According to LDA, Bi_Se in SSeTe₂W₂ [P3m1, no. 156] (1 in 4) (remark: doubtful: it includes the strain energy of another functional's geometry) has a substitutional energy of 2.25 eV.

At the PBEsol level, CrKS₂ [P-3m1, no. 164] shows a volume per atom of 19.8 Å3/atom. Measurements on CrKS2 (R-3m) find a volume of 19.99 Å³/atom (diffraction).

At the r²SCAN-L level, Mo_Ir⁰ in IrMoSi [Pnma, no. 62] (24-atom cell) shows a density of electronic states g(E) within roughly 0.4 eV on either side of the Fermi level of 0.662 states/eV per atom.

At the r2SCAN level, CoCu₂Ni₃(100) [Pmn2₁, no. 31] (3.7 Å film) shows a net magnetization of 0.70 μB per atom.

At the HSE06 level, Hf₄InSn(101) [P4/mcc, no. 124] (6.5 Å film) shows a density of electronic states g(E) within roughly 0.2 eV on either side of the Fermi level of 0.651 states/eV per atom.

At the optPBE-vdW level, V_Ga⁰ (site 2 of 2) in ordered In₀.₄Ga₀.₆N [Imm2, no. 44] (30-atom cell, from the pure elements) (remark: doubtful: it includes the strain energy of another functional's geometry) shows a ΔEf of 7.47 eV.

At the HSE06 level, Cu₃Ge₅K₂O₁₄ [P-1, no. 2] shows a theoretical largest energy gap near the Fermi level of 3.499 eV, a theoretical E_gap (HOMO-LUMO) of 3.499 eV and a largest local magnetic moment (spin contribution) of 0.757 Bohr magnetons.

At the HISS level, Ba substituting for K (site 3 of 3) in K2SO3 [P-3m1] (1 in 12) shows a total spin moment per cell of 1 Bohr magnetons and a largest local magnetic moment (spin contribution) of 0.156 Bohr magnetons.

At the r2SCAN level, Al₃PdRh₂Zr₃(10-10) [P-62m, no. 189] (12.3 Å film) shows a density of electronic states g(E) within roughly 0.2 eV on either side of the Fermi level of 0.673 states/eV per atom.

According to r2SCAN, Tl_Al (12-fold site) in Al₅Au₇ [C2/m, no. 12] (1 in 15) has a cell parameter a of 13.21 Å, a cell length b of 3.395 Å, a cell parameter along the c axis of 10.95 Å, a ⟨dNN⟩ (dopant site, 12-fold coordination) of 3.064 Å and a per-atom volume change ΔV/V0 of 3.483 %.

According to PBEsol, Re_Si in wurtzite CSi (1 in 36) has a total spin moment per cell of 1 Bohr magnetons and a largest local magnetic moment (spin contribution) of 0.460 Bohr magnetons.

At the OFR2 level, SrPdAgSi2 [I-4m2] (remark: doubtful: it includes the strain energy of another functional's geometry) shows an E_f of -0.51 eV per atom.

At the HSE06 level, Br_O in pyrite-type IrO₂ (1 in 16) shows a density of electronic states g(E) within roughly 0.4 eV on either side of the Fermi level of 0.522 states/eV per atom.

According to r2SCAN, the (10-10) surface of Zr6CN2 [P-31m] (9.8 Å film) has an E_vac − EF of 3.07 eV.

According to r2SCAN, As_O in AlBBaF₂O₃ [P-62c, no. 190] (1 in 18) has a substitutional energy of 8.51 eV.

According to r2SCAN, Cr_Fe in AlFe [Pm-3m, no. 221] (1 in 16) (remark: doubtful) has a density of electronic states g(E) within roughly 0.4 eV on either side of the Fermi level of 0.524 states/eV per atom, a spin polarization ratio near the Fermi energy of -41.41 %, a total spin moment per cell of 20.2 Bohr magnetons and a largest local magnetic moment (spin contribution) of 2.907 Bohr magnetons.

At the r²SCAN+D3(BJ) level, a neutral K vacancy (site 2 of 2) in K2NaInBr4 [P2/m] (32-atom cell, from the pure elements) shows a ΔEf of 3.70 eV.

At the PBEsol level, Ni_Ga in GaGeMn [P4/nmm, no. 129] (1 in 8) (remark: doubtful) shows a total spin moment per cell of 14.73 Bohr magnetons.

At the mBEEF level, orthorhombic HgO shows a median energy of optical excitations of 5.640 eV.

At the TPSSh level, FeLa₂LiO₆ [R-3, no. 148] (remark: not the ground state) shows a theoretical largest energy gap near the Fermi level of 1.637 eV, a theoretical E_gap (HOMO-LUMO) of 1.637 eV and a largest local magnetic moment (spin contribution) of 2.506 Bohr magnetons.

At the r2SCAN level, Al₅Ir₄Ti(110) [P4/mmm, no. 123] (4.2 Å film) shows an E_vac − EF of 4.79 eV.

According to HSE06, CoIr₂Ru(110) [P4/mmm, no. 123] (3.8 Å film) has a theoretical electronic band gap of 0.00 eV.

According to MACE-MPA-0 (machine-learned potential), As₂Mg₂Pd₃ [C2/m, no. 12] (remark: doubtful: it relaxed to a cell whose proportions differ from the given one's by over 8%) has a shear modulus (VRH average) of 23.80 GPa, a Young's modulus (Voigt–Reuss–Hill average) of 65.26 GPa, a Voigt-Reuss-Hill Poisson ratio ν_VRH of 0.371, a polycrystalline longitudinal elastic wave velocity vl of 4.003 km/s, a transverse sound velocity vt of the polycrystalline aggregate of 1.812 km/s and a Debye temperature (elastic) of 236.8 K.

At the HISS level, Ge₂Pt₂Zn(0001) [P-3m1, no. 164] (10.3 Å film) (remark: doubtful) shows an E_vac − EF of 4.83 eV.

At the PBEsol level, BaLi₂SSiTe₃ [Cm, no. 8] shows a volume per atom of 28.2 Å3/atom.

According to HSE06, Pb substituting for Ga (next to 1 As, 2 P and 1 Sb) in Ga3PAsSb [Pmn21] (1 in 12) has a theoretical E_gap (HOMO-LUMO) of 0.000 eV.

At the r2SCAN level, Mn_Ti in RhTi₂ [I4/mmm, no. 139] (1 in 18) shows a density of electronic states g(E) within roughly 0.4 eV on either side of the Fermi level of 0.600 states/eV per atom, a spin polarization ratio near the Fermi energy of 11.38 % and a largest local magnetic moment (spin contribution) of 3.738 Bohr magnetons.

At the PBEsol level, a (110) slab of AgPdSr₂ (about 13 Å thick, with Li for the outermost Ag) shows an E_vac − EF of 2.65 eV.

According to PBEsol, a (11-20) film of Ge4C (about 7 Å thick ({110} on the underlying cubic axes)) has a theoretical electronic band gap of 0.00 eV.

According to PET-OMat-S (machine-learned potential), SrSiV2O8 [P-3] has a lowest optical phonon frequency at Γ (imaginary shown as negative) of 22.54 cm⁻¹.

According to r2SCAN, a neutral In interstitial in In3GaAl3N7 [R3m] (42-atom cell) has a theoretical largest energy gap near the Fermi level of 0.260 eV and a theoretical E_gap (HOMO-LUMO) of 0.000 eV.

According to PET-OMat-S (machine-learned potential), MgSc₂Si₂ [P4/mbm, no. 127] has a volume per atom of 18.7 Å3/atom.